Calculated properties

| Compound | Symmetry | Case | Theory | Result | measured |
|---|---|---|---|---|---|
| Mo$_2$GaC MAX phase | P6$_3$/mmc | -0.75% uniaxial strain along [11-20] | optB86b-vdW | density of states within about 0.2 eV of the Fermi energy 0.577 states/eV per atom | - |
| orthorhombic magnesium cadmium zinc telluride (MgCd$_2$Zn$_3$Te$_6$) | Pmm2 | - | WC | calculated minimum direct band gap 0.918 eV | - |
| tetragonal Pt-Cu-Al compound Pt$_5$CuAl$_4$ | P4/mmm | - | DFT (r2SCAN) | volume per atom 14 Å^3/atom | - |
| rhombohedral Mg$_2$Hg$_2$SSe$_3$ | R3m | - | PET-MAD-S 1.6 (machine-learned potential) | K$_0$ 49 GPa | - |
| cubic magnesium scandium oxide (Mg$_2$Sc$_6$O) | Fm$\bar{3}$m | -1.2% biaxial strain in the (001) plane | DFT-PBEsol | density of states within about 0.2 eV of the Fermi energy 1.081 states/eV per atom; energy relative to the unstrained structure 2.291 meV per atom; mean in-plane stress (negative in compression) -1.386 GPa | - |
| monoclinic calcium nickel nitride (Ca$_2$NiN$_2$) | C2/m | +1% uniaxial strain along [010], other dimensions held | r2SCAN+rVV10 | density of states within about 0.2 eV of the Fermi energy 0.249 states/eV per atom; energy relative to the unstrained structure 0.976 meV per atom; applied uniaxial stress (σ > 0 for tension) 2.077 GPa | - |
| C3H5N9 | P-1 | -2% biaxial strain in the (001) plane | PET-OMat-S+D3(BJ) (machine-learned potential) | volume per atom 10 Å^3/atom | unstrained C3H5N9 (P-1): volume = 9.92 Å³/atom (150 K, diffraction) |
| tetragonal CaCuOS | P4/nmm | - | SevenNet-0 (machine-learned potential) | min. optical phonon freq. at Γ (imag. as negative) -168.0 cm^-1 | - |
| rhombohedral Mn$_2$SbBi | R$\bar{3}$m | - | PET-OMat-S (machine-learned potential) | E$_{form}$ 0.2 eV/atom | - |
| tetragonal Au-Li compound AuLi$_4$ | I4/m | - | SevenNet-l3i5 (machine-learned potential) | min. optical phonon freq. at Γ (imag. as negative) 156.6 cm^-1 | - |
| tetragonal Co-Ru-Pd compound CoRu$_2$Pd | P4/mmm | - | DFT-PBEsol | E$_{form}$ 0.2 eV/atom | - |
| Cd2HgZnS4 | Pm | - | Stillinger-Weber (force field) | arithmetic mean of the Voigt and Reuss shear moduli 31.35 GPa; Young's modulus E in the Hill approximation 81.10 GPa; Poisson's ratio from the Hill-averaged bulk and shear moduli 0.293; longitudinal acoustic velocity (polycrystalline average) 4.436 km s⁻¹; transverse acoustic velocity v$_T$ in polycrystalline form 2.399 km s⁻¹; elastic Debye temperature θ$_D$ 277.9 K | - |